| compound | space group | case | functional | remark | total magnetic moment per atom [Bohr magnetons per atom] | lab value |
|---|---|---|---|---|---|---|
| (111)-oriented Cu3Au-type Ni₃Mn surface | - | film thickness 8.1 Å | DFT (PBE) | - | 1.30 | - |
| tetragonal MnFeTe₂ | P4̄m2 | 2D form, 2-layer-thick film | rev-vdW-DF2 | - | 0.95 | - |
| (001)-oriented α-Sr₂VO₄ surface | - | film thickness 18.8 Å | DFT (r2SCAN) | - | 0.14 | - |
| orthorhombic Fe₂PtNi₉ | Cmmm | - | DFT (PBEsol) | - | 0.94 | - |
| L12 Fe₃Ge | - | - | DFT (PBE) | - | 1.57 | saturation moment per atom = 1.65 μB (cubic) |
| (112̄0)-oriented trigonal MnTiSb₂ surface | P3̄m1 | film thickness 8.0 Å | DFT (PBE) | - | 1.02 | - |
| HfVS4 | C2/m | sheet, 1 layer | DFT (PBE) | - | 0.17 | - |
| LiCrPBr | P3m1 | - | DFT (r2SCAN) | - | 0.75 | - |
| (112̄0)-oriented rhombohedral CdCrSe₂ surface | R3m | film thickness 4.2 Å | WC | - | 1.00 | - |
| CdO | - | (110)-oriented film, about 14 Å thick, with nickel in place of the outermost cadmium | DFT (LDA) | - | 0.07 | - |
| Mn2Fe2Co | C2/m | (100) surface, 11.5 Å film | RPBE | - | 2.13 | - |
| L12 Fe₃Ni | - | - | vdW-DF | - | 1.72 | - |
| (010)-oriented orthorhombic VGeSn surface | Fdd2 | film thickness 6.7 Å | DFT (r2SCAN) | - | 0.78 | - |
| (010)-oriented orthorhombic CoNiCu surface | Imm2 | film thickness 7.0 Å | DFT (PBEsol) | - | 0.77 | - |
| CeLaTe6 | Amm2 | sheet, 1 layer | PBE+D3 | - | 0.06 | - |
| hexagonal FeSe | P6₃/mmc | - | DFT (PBEsol) | - | 0.89 | - |
| (110)-oriented Heusler Co₂NiGe surface | Fm3̄m | film thickness 7.9 Å | DFT (PBEsol) | - | 0.64 | - |
| (112̄0)-oriented hexagonal NiPt surface | P6̄m2 | film thickness 9.4 Å | vdW-DF-cx | - | 0.50 | - |
| (110)-oriented Heusler Ni₂MnSn surface | Fm3̄m | film thickness 4.3 Å | DFT (LDA) | - | 1.12 | - |
| Co | - | (001)-oriented film, about 9 Å thick, with ruthenium in place of the outermost cobalt | DFT (PBE) | - | 0.89 | - |
| (010)-oriented orthorhombic FeGeSi surface | Ima2 | film thickness 8.5 Å | DFT (PBEsol) | - | 0.32 | - |
| rhombohedral VFeBr₆ | R3 | 2D form, 1-layer | WC | not the ground state | 0.79 | - |
| (010)-oriented orthorhombic CoFe surface | Cmme | film thickness 7.9 Å | DFT (PBE) | - | 2.18 | - |
| orthorhombic CoPt | Pmma | - | DFT (PBEsol) | - | 1.16 | CoPt (P4/mmm): net moment = 1.2 μB/atom |